DFT results

AlInSe₃ (R3m) by rev-vdW-DF2 => hole conductivity effective mass (directional harmonic mean) 0.724 mₑ
rock-salt lead selenide (Fm3̄m) by r2SCAN => V/N 29.5 Å³/atom; vs lab value: volume = 28.67 Å³/atom (298 K, diffraction)
VTiN₂ (R3̄m), 4 + 4 superlattice by PET-OMat-S (machine-learned potential) => ΔEf -1.40 eV per atom
TiGeO₄ (P2₁), 4 + 4 superlattice by r2SCAN => V/N 16.9 Å³/atom